Simulation summary

According to r2SCAN+D3(BJ), a neutral missing Zn atom in ordered Mg₀.₇₅Zn₀.₂₅O (Pm3̄m) (32-atom cell, from the pure elements) (remark: doubtful: it includes the strain energy of another functional's geometry) has an energy of formation of 4.5 eV.
According to PBEsol, the (10-10) surface of wurtzite AlP (P63mc) (6.7 Å film) has a VBM depth below vacuum of 5.8 eV.
At the r2SCANh+D4 level, a sheet of beta-InSe (2 layers) shows an electron affinity (EA) of 4.2 eV. Measurements on InSe (layered, R3m) find an electron affinity of 4.45 eV (few layers).
According to LDA, Al₂CoNi (P4/mmm) has a density of states within about 0.2 eV of the Fermi energy of 0.641 states/eV per atom, a Fermi-surface average of vF of 3.599 10⁵ m/s, a spin polarisation in the vicinity of the Fermi level of 5.41 % and a maximum site-projected spin moment of 0.231 μ_B.
According to PET-OMat-S+D3(BJ) (machine-learned potential), Ga substituting for Si (next to 1 Pd, 3 Pt and 5 Ti) in Ti2PtPdSi2 (Pmn21) (1 in 8) has a substitutional energy of 0.9 eV.
At the PBEsol level, a neutral Ti-on-Ru antisite defect in NbRu₂Ti (Fm3̄m) (32-atom cell) shows a mean outward relaxation of the nearest neighbours around the defect of -0.011 angstrom and a maximum displacement of a host atom from its unrelaxed position of 0.026 angstrom.
According to optB88-vdW, a neutral missing Te atom in ordered WS₁.₅Te₀.₅ (P3m1) (24-atom cell, from the pure elements) (remark: doubtful: it includes the strain energy of another functional's geometry) has an energy of formation of 0.5 eV.
At the PBE level, HfN₂V(112̄0) surface (P6̄m2) (5.9 Å film) shows a density of states within about 0.2 eV of the Fermi energy of 0.737 states/eV per atom.